First-principles data

compound, symmetry, system, theory, result, experiment
AlSiCN, P3m1, -, r2SCAN, formation energy ΔEcp relative to the most competing phases 31 meV/atom, -
GaCu2S2Br, No. 119, -, HSE06, calculated energy band gap 1.7 eV, -
MnHfBr6, P-31c, -, r²SCAN+U+rVV10, atomic volume 30 Å³ per atom, -
Al3TlTe5, No. 160, -, HSE06, calculated minimum vertical gap between the valence and conduction bands 1.86 eV, -
K3Si3B11, Cm, -, r²SCAN+rVV10, ρ 2.46 g/cm³; atomisation energy per atom 5.14 eV/atom, -
BiAcBa2O6, No. 225, -, r2SCAN, atomic volume 18 Å³ per atom, -
KSb4F13, No. 87, -, r²SCAN+D3, ρ 4.61 g/cm³; formation energy ΔEcp relative to the most competing phases 64 meV/atom, KSb4F13 (I-4): density 4.32 g/cm³ (measured density)
Zn2SnON2, Cmc21, -, r2SCAN, ρ 6.29 g/cm³; formation energy ΔEcp relative to the most competing phases 8 meV/atom; atomisation energy per atom 3.70 eV/atom, -
CoZrH3, No. 63, -, r2SCAN, ρ 6.37 g/cm³; formation energy ΔEcp relative to the most competing phases -62 meV/atom; atomisation energy per atom 3.93 eV/atom; D(EF) 0.20 per eV per atom, density 6.5 g/cm³
Cs3CoO5, No. 46, -, r²SCAN+U, formation energy -1.3 eV/atom, -
Al4MoW3, No. 99, -, PBE, calculated energy band gap 0.0 eV, -
Cs2PbSn, Pmmn, -, r2SCAN, magnetic moment per atom 0.0 μB per atom, -
NbV2Si, Ama2, -, r2SCAN, max. atomic moment 0.37 μB; saturation magnetisation μ_0M_s 0.19 T; abs((N_↑ − N_↓)/(N_↑ + N_↓)) at EF 44 %; energy advantage of parallel spin alignment over the best alternative arrangement 4 meV per magnetic atom, -
SbBO3, No. 5, -, PBE, magnetic moment per atom 0.0 μB per atom, -
Co3La, No. 166, "double counting: fixed, kelvin: 600", PBEsol+DMFT at 600 K with a fixed double counting, magnetic-ion contribution to the states at the poorer edge of the DMFT gap (0 if there is no gap or a wide band sets it) 0.0 %, -
HClO, P212121, -, r²SCAN+D4, atomic volume 19 Å³ per atom, -
TlOCl, R-3m, -, rev-vdW-DF2, magnetic moment per atom 0.0 μB per atom, -
VI2Br, No. 63, -, r²SCAN+rVV10, magnetic moment per atom 0.5 μB per atom, -
Mg5Pb2Se7, No. 12, -, HSE06, calculated minimum vertical gap between the valence and conduction bands 2.54 eV, -
Rh3Y2Ge5, No. 72, -, r2SCAN, atomic volume 18 Å³ per atom, -
Ta7HgS2, P4/mmm, -, r²SCAN+rVV10, magnetic moment per atom 0.0 μB per atom, -
Na2MoF6, P42/mnm, -, r²SCAN+U, formation energy -2.9 eV/atom, -
MoTiB2, No. 38, -, PBE, atomic volume 10 Å³ per atom, -
GdKTe2, No. 166, -, r²SCAN+rVV10, atomic volume 36 Å³ per atom, volume 35.66 Å³/atom (diffraction)